Calculated properties

## hexagonal BeLa$_2$O$_4$ in P$\bar{6}$m2
r2SCAN+rVV10 results
formation energy: -3.26 eV/atom

## monoclinic Co$_2$As$_2$O$_5$ in C2
r2SCAN+U results
density: 3.52 g/cm³
energy above competing phases: 70 meV/atom

## orthorhombic InLaO$_3$ in Pnma
r2SCAN results
density: 7.12 g/cm³
energy above competing phases: -31 meV/atom
cohesive energy: 5.76 eV/atom

## triclinic Sn$_2$Al$_8$Zn$_{15}$Ag$_8$Te$_{31}$ in P1
HSEsol results
formation energy: -0.45 eV/atom

## LiCu2AsS4 in I-4
HSEsol results
calculated band gap: 1.67 eV

## argutite (GeO$_2$)
r2SCAN0 results
volume: 9.1 Å³/atom
lab value: volume 9.22 Å³/atom (diffraction)

## orthorhombic OsAsP(001) surface in Pmn2$_1$
r2SCAN results
surface energy: 1.82 J/m2

## rhombohedral Hf$_5$Y$_2$La$_3$N$_{10}$ in R$\bar{3}$m
r2SCAN results
elongation of the equilibrium shape: 1
flatness of the equilibrium shape: 1.01
share of the equilibrium shape on its main form of face: 94 %
mean surface energy of the equilibrium shape: 1.29 J/m²
formation energy of a 5 nm particle: -1.710 eV per atom
sphericity of the equilibrium shape: 0.83

## cubic OsMnHf$_2$ in Fm$\bar{3}$m
r2SCAN results
calculated band gap: 0.00 eV

## tetragonal Ga$_2$MnMg in P4/mmm
r2SCAN results
volume: 16.2 Å³/atom

## tetragonal Ga$_4$PtCsGe$_2$ in P4/mmm
r2SCAN results
density: 6.67 g/cm³
energy above competing phases: 31 meV/atom
cohesive energy: 3.50 eV/atom
states at Fermi level: 0.30 per eV per atom

## trigonal PdRhBa$_2$ in P$\bar{3}$m1
r2SCAN results
volume: 30.0 Å³/atom

## SrCa2Be2ZnSi3 in Cmcm
LDA results
bulk modulus: 67 GPa

## orthorhombic Ti$_4$MgC$_2$N$_3$(010) surface in Immm
r2SCAN results
work function: 3.60 eV

## orthorhombic Pd$_4$GeP in Pnma
r2SCAN results
formation energy: -0.49 eV/atom

## PbO in P213
r2SCAN results
bulk modulus: 32 GPa
lab value: PbO (phase not stated): bulk modulus 23.1 GPa

## cubic Ni$_4$ScGe(110) surface in F$\bar{4}$3m, NSP calculation
r2SCAN results
surface energy: 1.72 J/m2

## tetragonal LaAsO$_4$ in I4$_1$/amd
HSE06 results
formation energy: -2.49 eV/atom
lab value: LaAsO4 (P21/c): formation enthalpy -1556.9 kJ/mol (298 K)

## BiB3O6 in C2
r2SCAN+rVV10 results
calculated band gap: 4.28 eV
lab value: band gap 4.55 eV (single crystal)

## Mg3Ni2Ge in Fd-3m, (331) surface, no spin
r2SCAN results
surface energy: 1.34 J/m2

## orthorhombic Cs$_3$KSO$_4$Te in Pmc2$_1$
HSE06 results
net magnetic moment: 0.00 μB/atom

## tetragonal AlBeHgCuTe$_4$ in I$\bar{4}$
r2SCAN+rVV10 results
density: 6.13 g/cm³
energy above competing phases: 26 meV/atom
cohesive energy: 3.14 eV/atom

## monoclinic TaS$_3$(10$\bar{1}$) surface in P2$_1$/m
r2SCAN results
adsorption energy of H by r2SCAN: 0.38 eV

## HgInGaSnP4 in I-4
a fit to the RPA's screening (on r2SCAN's bands) results
inverse range of the screening: 1.21 Å⁻¹

## tetragonal CrBa$_3$O$_5$ in I4/mcm, element: O
r2SCAN+U results
energy of a vacancy of O in a face: 3.47 eV

## PbPr6O4(PO4)4 in P-1, (010) slab, against: InP
band alignment (HSE06, as a correction to r2SCAN) results
remark: about 1.6 eV less on a face of like energy; a learned potential puts a cut that couldn't be used 0.09 J/m² lower; 4f levels left out
barrier for holes from InP by HSE06: 2.89 eV

## Cd6Si2As5Cl5 in C2
r2SCAN results
shear modulus: 17 GPa
Young's modulus: 44 GPa

## triclinic TcBiO$_5$ in P$\bar{1}$
r2SCAN+rVV10 results
formation energy: -1.47 eV/atom

## monoclinic B$_3$AsO$_6$ in Cc
r2SCAN results
bulk modulus: 12 GPa

## cubic Ni$_{17}$Co$_{16}$Tm$_{15}$ in F$\bar{4}$3m
r2SCAN results
volume: 14.5 Å³/atom

## tetragonal Bi$_2$O$_2$Se in I4/mmm
r2SCAN+D4 results
formation energy: -1.10 eV/atom
lab value: formation enthalpy -438 kJ/mol (give or take 0.035, at 298 K, from decomposition pressures)

## orthorhombic AlFe$_3$Si$_2$P in Pmma
r2SCAN results
density: 5.93 g/cm³
energy above competing phases: 107 meV/atom
cohesive energy: 4.62 eV/atom
states at Fermi level: 0.22 per eV per atom